DFT results

Ni₃Ga₂Sn₂ in C2/m, (001) face, 4.9 Å film; DFT (LDA); calculated band-gap energy: 0.00 eV
SnPbSi2 in P3m1; PW91; calculated band-gap energy: 0.00 eV
SnGeSi in C2/m, (100) face, 6.2 Å film, hydrogen-capped; DFT-PBEsol; calculated band-gap energy: 0.99 eV
Hf₂Sn₂Se₃S₅ in Cm; HSEsol (remark: doubtful: the step to a band edge, which was taken from another method's bands, may not hold here); calculated band-gap energy: 0.00 eV
WC-type molybdenum monocarbide, (112̄0) face, 5.8 Å film; DFT (r2SCAN); calculated band-gap energy: 0.00 eV [expt.: bulk MoC (phase not stated): band gap = 0 eV (a metal, no gap)]
CaBi₂ in Cmcm, (001) face, 6.8 Å film; revPBE+D3(BJ); calculated band-gap energy: 0.00 eV [expt.: bulk CaBi2 (Cmcm): band gap = 0 eV (a metal, no gap)]
HfZrTi₂N₄ in I4/mmm; DFT-PBEsol; calculated band-gap energy: 0.00 eV
alpha-magnesium dichloride, freestanding sheet, 2 layers; PBE+D3(BJ); calculated band-gap energy: 5.96 eV [expt.: bulk MgCl2 (R-3m): band gap = 7.5 eV (estimated from Cl K X-ray emission and absorption spectra)]
Cu₃Bi₂ in P3̄m1, freestanding sheet, 1 layer; WC; calculated band-gap energy: 0.00 eV
D022 titanium trialuminide in I4/mmm, (100) face, 3.8 Å film; RPBE; calculated band-gap energy: 0.00 eV [expt.: bulk TiAl3 (phase not stated): band gap = 0 eV (metallic, no gap)]
W₄S₃Se₄Te in Cm; r2SCAN+rVV10; calculated band-gap energy: 0.98 eV
tetragonal hafnia, (100) face, 7.2 Å film; HSE06@PBE; calculated band-gap energy: 5.58 eV [expt.: bulk HfO2 (phase not stated): band gap = 6.0 eV]